{"compound": "cinnabar-type mercury selenide", "system": "+3% equibiaxial strain in (11-20), other strain components zero", "method": "LDA", "calculated energy gap [eV]": 0.5, "experiment": "unstrained HgSe (F-43m): band gap 0.0 eV (zero-gap material)"}
{"compound": "Hf2TiCoV4Ge4", "space_group": "Amm2", "system": "at 10 GPa", "method": "HSE06", "calculated energy gap [eV]": 0.0}
{"compound": "Hf3TaO", "space_group": "Pm-3m", "method": "SOGGA", "calculated energy gap [eV]": 0.0}
{"compound": "NbPt4", "space_group": "I4/m", "method": "MS1", "calculated energy gap [eV]": 0.0}
{"compound": "Mg5ZnO6", "space_group": "R32", "system": "biaxial ε_∥ = -0.5%, (0001) plane", "method": "M06-SX", "calculated energy gap [eV]": 4.8}
{"compound": "Ge3PbC4", "space_group": "Pm", "method": "r2SCAN", "calculated energy gap [eV]": 0.0}
{"compound": "Hf2PtS5Se", "space_group": "P3m1", "system": "-1% uniaxial strain along [1-100]", "method": "HSE06+D3(BJ)", "calculated energy gap [eV]": 0.9}
{"compound": "Mg4Bi2AsPO12", "space_group": "Amm2", "system": "external pressure of 3 GPa", "method": "optB88-vdW", "calculated energy gap [eV]": 3.7}
{"compound": "Sc2GeN", "space_group": "P6_3/mmc", "method": "LDA (VWN)", "calculated energy gap [eV]": 0.0}
{"compound": "PdNb2Se6", "space_group": "C2/m", "method": "optB88-vdW", "calculated energy gap [eV]": 0.0}
{"compound": "BeCuAgGeSe4", "space_group": "I-4", "method": "HISS", "calculated energy gap [eV]": 1.3}
{"compound": "platinum silicide (PtSi)", "space_group": "Pm-3m", "method": "TM", "calculated energy gap [eV]": 0.0, "experiment": "PtSi (B31, Pnma): band gap 0 eV (a metal, no gap)"}
{"compound": "Ga2AlP2As", "space_group": "Imm2", "system": "biaxial ε_∥ = +1%, (010) plane", "method": "LDA", "calculated energy gap [eV]": 1.4}
{"compound": "TiHfZn4", "space_group": "F-43m", "method": "r2SCAN", "calculated energy gap [eV]": 0.0}
{"compound": "delafossite copper indium oxide", "space_group": "R-3m", "method": "LDA", "calculated energy gap [eV]": 0.5}
{"compound": "K2ZrBr5I", "space_group": "I4mm", "method": "GW (G₀W₀@PBE)", "calculated energy gap [eV]": 4.5}
{"compound": "YRuIr", "space_group": "Imma", "system": "-1.5% biaxial strain in the (001) plane", "method": "r2SCAN", "calculated energy gap [eV]": 0.0}
{"compound": "Ba2BiNbO6", "space_group": "C2/m", "system": "under uniaxial strain of +1.6% in the [001] direction", "method": "GW (G₀W₀@r²SCAN)", "calculated energy gap [eV]": 2.9, "experiment": "Ba2BiNbO6 (double perovskite, R-3): band gap 2.8 eV (film, 300 K, UV-vis-NIR absorption)"}
{"compound": "Pt3Pd3Ag3CdIn2", "space_group": "Cmm2", "method": "HSEsol", "calculated energy gap [eV]": 0.0}
{"compound": "InAl3Sb4", "space_group": "R3m", "method": "WC", "calculated energy gap [eV]": 0.6}
{"compound": "Ga4NAs2Sb", "space_group": "I-42m", "method": "r2SCAN", "calculated energy gap [eV]": 0.6}
{"compound": "AuAsS2", "space_group": "P-1", "method": "HSE06", "calculated energy gap [eV]": 1.2}
{"compound": "wurtzite aluminum arsenide", "space_group": "P6_3mc", "method": "HSE06", "calculated energy gap [eV]": 2.4, "experiment": "AlAs (cubic, F-43m): band gap 2.16 eV (indirect)"}
{"compound": "La2CoRh2Ni", "space_group": "C2/m", "method": "HSE12s", "remark": "doubtful: it relaxed to a cell whose proportions differ from the given one's by over 8%", "calculated energy gap [eV]": 0.0}